Computed values

Crystal & Space group & System & Functional & Remark & Average volume per atom [Å³/atom] & measured \\
\hline
C3H9ClSi & P21/m & - & r2SCAN+D3(BJ) & - & 11 & volume 11.72 Å³/atom (157 K, diffraction) \\
Ca2HgO2Cl2 & C2/m & - & PBEsol & - & 19 & - \\
W5Te8 & C2/m & - & AM05 & - & 23 & - \\
AlIr3 & I4/mcm & under biaxial strain of +2% in the (001) plane & SG4 & - & 14 & - \\
Pt5Cr & Pm & - & HSE03 & - & 15 & - \\
CdSnGePAs & P1 & - & HSE06 & - & 24 & - \\
Al3CuNi4 & Pmmm & - & PBEsol & doubtful: it relaxed to a cell whose proportions differ from the given one's by over 8% & 11 & - \\
Li7Au2 & P-31m & - & HSE06 & - & 17 & - \\
FePt5 & C2/m & - & PBEsol & - & 15 & - \\
Zn4CdO5 & Immm & - & r2SCAN & - & 11 & - \\
Cd6HgZn3S2Te8 & P1 & - & r2SCAN & - & 31 & - \\
NiGe4 & P3121 & under biaxial strain of +2% in the (0001) plane & SevenNet-0 (machine-learned potential) & - & 18 & - \\
AlKSeS & P-1 & ordered, space group P-1, 43% unlike pairs & PBEsol & - & 28 & - \\
SO2 & P21 & - & r2SCAN+D3(BJ) & - & 17 & SO2 (Aea2): volume 18.45 Å³/atom (143 K, diffraction) \\
Rh4LaCaGe4 & P4/mmm & - & HSEsol & - & 18 & - \\
potassium hexafluorogallate & I4/m & - & PBEsol & - & 16 & K3GaF6 (Fm-3m): volume 16.26 Å³/atom (diffraction) \\